Simulation summary

DFT-PBEsol gives MnCoNi2 [Pmmm] (+1% uniaxial strain along [100]) a longest Co bond length in the first coordination shell of 2.486 Å and an average transverse strain of -0.236 %.
PET-OMat-S (machine-learned potential) predicts that CoNiCu [I4mm] (+2% biaxial strain in the (100) plane) has a ΔE vs. the undeformed cell of 8.884 meV atom⁻¹ and a mean in-plane normal stress in the tension-positive convention of 6.255 GPa.
GW (G0W0 from PBE) gives NaCl-type strontium selenide (+3% biaxial strain in the (001) plane) a theoretical E$_{gap}$ of 3.54 eV. Experiment gives unstrained SrSe (NaCl type, Fm-3m) an optical gap of 3.73 eV (300 K, absorption edge).
DFT-PBEsol gives monoclinic Al$_2$As$_5$Ga$_2$In [Cm, #8] (+1% uniaxial strain along [010]) a volume per atom of 24.5 Å3/atom.
DFT-PBE predicts that BaAg2SnTe4 [Cmm2] (at 4 GPa) has a volume per atom of 30.5 Å3/atom.
DFT-PBEsol predicts that cubic CaLiZn$_2$ [F-43m, #216] has a volume per atom of 18.3 Å3/atom.
r2SCAN+rVV10 predicts that trigonal C$_3$Si$_2$Zr [P3m1, #156] has a density of states within about 0.2 eV of the Fermi energy of 0.292 states/eV per atom.
AM05 predicts that trigonal MoN$_2$V [P-3m1, #164] has a density of states within about 0.2 eV of the Fermi energy of 0.478 states/eV per atom and a ⟨v$_F$⟩ of 4.936 10⁵ m/s.
DFT (LDA) gives rock-salt cesium hydride [Fm-3m, #225] a volume per atom of 28.3 Å3/atom. When it is measured, the volume is 32.40 Å³/atom (diffraction).
BLYP predicts that rhombohedral HfMo$_4$N$_6$Zr [R3, #146] (remark: doubtful: it includes the strain energy of another functional's geometry) has an E$_f$ of -0.88 eV atom⁻¹.
DFT-HSE06 predicts that orthorhombic lithium orthotitanate [Cmcm, #63] (+6.75% shear strain between [001] and [010]) has a theoretical E$_{gap}$ of 6.36 eV.
DFT-r2SCAN gives cubic AlLu$_2$Mg [Fm-3m, #225] (remark: without LO-TO splitting) a highest phonon wavenumber at q = 0 (without LO–TO splitting) of 246 cm^-1.
SevenNet-0 (machine-learned potential) predicts that IrPt3Ni4Si8 [Pm] (+1.6% uniaxial strain along [100], other dimensions held) has a ΔE vs. the undeformed cell of 2.502 meV atom⁻¹ and a uniaxial stress (tension positive) of 3.551 GPa.
MACE-MPA-0 (machine-learned potential) predicts that cubic H$_2$NbSe$_6$Ta [Fm-3m, #225] (at 4 GPa) has a volume per atom of 24.0 Å3/atom.
DFT-PBEsol gives Ruddlesden-Popper Ba$_2$O$_4$Zr [I4/mmm, #139] a theoretical E$_{gap}$ of 3.04 eV.
GFN1-xTB (tight binding) gives cubic Ge$_4$Si$_3$Sn [P-43m, #215] (remark: without LO-TO splitting) a highest phonon wavenumber at q = 0 (without LO–TO splitting) of 334 cm^-1.
DFT (LDA) gives CuAu-ordered GaInSb$_2$ (+1% biaxial strain in the (001) plane, other dimensions held) a minimum optical phonon frequency ω$_{min}$ at the Γ point (imaginary modes negative) of 45.40 cm^-1.
rev-vdW-DF2 predicts that orthorhombic PbSSeSn [Amm2, #38] has an E$_f$ of -0.53 eV atom⁻¹.
DFT-PBEsol predicts that tetragonal BiCuOTe [P4/nmm, #129] (+2% biaxial strain in the (100) plane, other dimensions held) has a ΔE vs. the undeformed cell of 7.250 meV atom⁻¹ and a mean in-plane normal stress in the tension-positive convention of 3.047 GPa.
RPBE gives monoclinic Cd$_2$MgO$_4$Zn [Pm, #6] (+5.4% shear strain between [100] and [010]) a ΔE vs. the undeformed cell of 3.579 meV atom⁻¹ and a τ of 1.434 GPa.
HSE03 predicts that cubic titanium orthosilicate [F-43m, #216] (+1.5% biaxial strain in the (001) plane) has a theoretical E$_{gap}$ of 5.31 eV.
DFT-PBE predicts that indium nitride has a VRH shear modulus G of 53.24 GPa, an isotropic Young's modulus in the Voigt–Reuss–Hill (VRH) scheme of 139.3 GPa, an elastic constant C$_{11}$ of 199.8 GPa, an elastic constant C$_{12}$ of 92.39 GPa, an elastic constant C$_{13}$ of 75.66 GPa and an elastic constant C$_{33}$ of 205.6 GPa. In experiments on InN (P63mc), the C12 is 104 GPa (298 K). In experiments on InN (P63mc), the C11 is 225 GPa (film, grazing-incidence inelastic x-ray scattering), the C13 is 108 GPa (film, grazing-incidence inelastic x-ray scattering) and the C33 is 265 GPa (film, grazing-incidence inelastic x-ray scattering).
PET-MAD-S 1.6 (machine-learned potential) predicts that orthorhombic GeSi [Imm2, #44] (+1.6% uniaxial strain along [100]) has a volume per atom of 21.6 Å3/atom.
DFT-PBE gives trigonal Ag$_3$Au$_7$Bi$_3$Sn$_2$ [P3m1, #156] (at 6 GPa) a density of states within about 0.4 eV of the Fermi energy of 0.341 states/eV per atom.